Calculated properties

| Crystal | Space group | System | Theory | Remark | Result | expt. |
|---|---|---|---|---|---|---|
| hexagonal ScSe | P-6m2, No. 187 | - | optB88-vdW | - | mean density of states in a window of roughly ±0.2 eV centred on E<sub>F</sub> 1.468 states/eV per atom; mean Fermi speed 2.114 10⁵ m/s | - |
| A15 V3Sn | Pm-3n | +1% biaxial strain in the (001) plane | r2SCAN+SOC | - | mean density of states in a window of roughly ±0.2 eV centred on E<sub>F</sub> 1.347 states/eV per atom; strain-induced change in total energy 2.446 meV atom⁻¹; average in-plane stress (σ<sub>xx</sub> + σ<sub>yy</sub>)/2 (tensile > 0) 2.395 GPa | - |
| TiCu4Al3 | I4/mmm | - | HSE06 | doubtful: it relaxed to a cell whose proportions differ from the given one's by over 8% | mean density of states in a window of roughly ±0.2 eV centred on E<sub>F</sub> 0.242 states/eV per atom | - |
| tetragonal TiRh<sub>4</sub> | I4/mmm, No. 139 | - | LAK | - | mean density of states in a window of roughly ±0.2 eV centred on E<sub>F</sub> 1.190 states/eV per atom | - |
| tetragonal MgTiAgIn | P4mm, No. 99 | - | AM05 | - | mean density of states in a window of roughly ±0.2 eV centred on E<sub>F</sub> 0.696 states/eV per atom; mean Fermi speed 3.486 10⁵ m/s | - |
| tetragonal NbAg<sub>2</sub>Cu | P4/mmm, No. 123 | - | LDA | doubtful: a missing or small moment may come from starting with too little spin, or none | mean density of states in a window of roughly ±0.2 eV centred on E<sub>F</sub> 2.065 states/eV per atom; mean Fermi speed 1.639 10⁵ m/s | - |
| cubic CaAg<sub>5</sub> | F-43m, No. 216 | - | vdW-DF | - | mean density of states in a window of roughly ±0.2 eV centred on E<sub>F</sub> 0.409 states/eV per atom | - |
| hexagonal Zr<sub>2</sub>TiN | P6<sub>3</sub>/mmc, No. 194 | - | PBEsol | - | mean density of states in a window of roughly ±0.2 eV centred on E<sub>F</sub> 0.952 states/eV per atom; isotropic shear modulus μ (Hill approximation) 69.98 GPa; isotropic Young's modulus in the Voigt–Reuss–Hill (VRH) scheme 180.1 GPa; second-order elastic constant C<sub>11</sub> 256.9 GPa; second-order elastic constant C<sub>12</sub> 112.5 GPa; second-order elastic constant C<sub>13</sub> 69.72 GPa | - |
| Mg2TaPt3 | P4/mmm | - | optB86b-vdW | - | mean density of states in a window of roughly ±0.2 eV centred on E<sub>F</sub> 0.422 states/eV per atom | - |
| B19 TiPt | Pmma | +1.5% uniaxial strain along [001] | r²SCAN | - | mean density of states in a window of roughly ±0.2 eV centred on E<sub>F</sub> 0.864 states/eV per atom; mean Fermi speed 3.680 10⁵ m/s; strain-induced change in total energy 2.836 meV atom⁻¹; uniaxial stress (tension positive) 3.790 GPa | - |
| orthorhombic YRhZn | Cmcm, No. 63 | - | WC | - | mean density of states in a window of roughly ±0.2 eV centred on E<sub>F</sub> 0.512 states/eV per atom | - |
| tetragonal ZnSc<sub>2</sub>Zr | P4/mmm, No. 123 | - | WC | - | mean density of states in a window of roughly ±0.2 eV centred on E<sub>F</sub> 1.059 states/eV per atom; mean Fermi speed 2.254 10⁵ m/s | - |
| cubic ScCuZnAl | F-43m, No. 216 | - | SCAN | - | mean density of states in a window of roughly ±0.2 eV centred on E<sub>F</sub> 0.264 states/eV per atom; mean Fermi speed 8.817 10⁵ m/s | - |
| KSrZr2O6 | P4/mmm | - | r²SCAN | - | mean density of states in a window of roughly ±0.2 eV centred on E<sub>F</sub> 0.553 states/eV per atom | - |
| tetragonal Ti<sub>2</sub>W<sub>2</sub>Ru | I4/mmm, No. 139 | - | r²SCAN | - | mean density of states in a window of roughly ±0.2 eV centred on E<sub>F</sub> 0.570 states/eV per atom | - |
| monoclinic PdGa<sub>2</sub>S<sub>4</sub> | C2/m, No. 12 | - | TASK | - | mean density of states in a window of roughly ±0.2 eV centred on E<sub>F</sub> 0.499 states/eV per atom | - |
| tetragonal AgGa<sub>2</sub>SbSe<sub>2</sub> | I-4m2, No. 119 | - | LDA | - | mean density of states in a window of roughly ±0.2 eV centred on E<sub>F</sub> 0.062 states/eV per atom | - |
| PtZnIn | F-43m | - | SG4 | - | mean density of states in a window of roughly ±0.2 eV centred on E<sub>F</sub> 0.396 states/eV per atom; mean Fermi speed 10.30 10⁵ m/s | - |
| orthorhombic Pd<sub>3</sub>Sn | Pmmn, No. 59 | - | r2SCAN+rVV10 | - | mean density of states in a window of roughly ±0.2 eV centred on E<sub>F</sub> 0.354 states/eV per atom | - |
| Sr3GaO | Pm-3m | - | PBEsol | - | mean density of states in a window of roughly ±0.2 eV centred on E<sub>F</sub> 1.010 states/eV per atom; free-carrier plasma energy averaged over all directions 2.784 eV; product of resistivity and electron mean free path, averaged over directions 20.86 10⁻¹⁶ Ω m² | - |
| rhombohedral PtNi | R-3m, No. 166 | - | TM | - | mean density of states in a window of roughly ±0.2 eV centred on E<sub>F</sub> 0.944 states/eV per atom; mean Fermi speed 4.285 10⁵ m/s; spin polarization ratio near the Fermi energy -57.34 %; largest on-site spin moment 0.834 μ_B | Ni0.5Pt0.5 (alloy, Fm-3m): ordered moment 0.28 μB (for Ni, magnetic diffuse neutron scattering) |
| rhombohedral GeSbTe<sub>3</sub> | R3m, No. 160 | under uniaxial strain of -2.4% in the [1-100] direction | vdW-DF3-opt1 | - | mean density of states in a window of roughly ±0.2 eV centred on E<sub>F</sub> 0.546 states/eV per atom; strain-induced change in total energy 1.494 meV atom⁻¹; uniaxial stress (tension positive) -0.534 GPa | - |
| TiPtAg | I4mm | - | PBEsol+SOC | - | mean density of states in a window of roughly ±0.2 eV centred on E<sub>F</sub> 0.524 states/eV per atom | - |
| monoclinic Y<sub>4</sub>Sc<sub>2</sub>C<sub>3</sub> | C2/m, No. 12 | - | r²SCAN | - | mean density of states in a window of roughly ±0.2 eV centred on E<sub>F</sub> 0.774 states/eV per atom | - |